DFT results

- ordered MgS0.25Te0.75 (Cm), +1% (001) biaxial strain: PBEsol+D3(BJ) volume 29.4 A^3/atom
- SrFe2P2 (I4/mmm): GGA-PBEsol volume 15.8 A^3/atom
- Sn5Si3C2 (R3m): LDA volume 19.4 A^3/atom
- InAuNiSn (P3m1), -0.75% (11-20) biaxial strain: optB88-vdW volume 20.1 A^3/atom
- Ruddlesden–Popper LiLaTiO4: r²SCAN volume 12.3 A^3/atom [measured: volume 12.28 Å³/atom (diffraction)]
- wurtzite LiCl: PBEsol+D3(BJ) volume 19.7 A^3/atom [measured: LiCl (Fm-3m): volume 17.00 Å³/atom (diffraction)]
- Mn3HgTe4 (P1): PET-OMat-S (machine-learned potential) volume 33.2 A^3/atom
- HfRuCoAl (F-43m): r²SCAN volume 14.3 A^3/atom
- ordered WSe1.5Te0.5 (P3m1), -3% (0001) biaxial strain: rVV10 volume 21.6 A^3/atom
- Ge2SnTe4 (C2/m): r²SCAN volume 30.4 A^3/atom
- CoIr3Sb4Te4 (R3): GGA-PBEsol volume 21.3 A^3/atom
- Nb2Zr4B3C (C2): PET-OMAD-S (machine-learned potential) volume 15.4 A^3/atom
- V3Au5 (Amm2): r²SCAN volume 16.5 A^3/atom
- Mg3Mn2FePt6 (Cmmm): r²SCAN (remark: not the ground state) volume 15.1 A^3/atom
- AgGaBr4 (C2): GGA-PBEsol volume 32.1 A^3/atom
- WRuIr2 (Amm2): r2SCAN+SOC volume 14.3 A^3/atom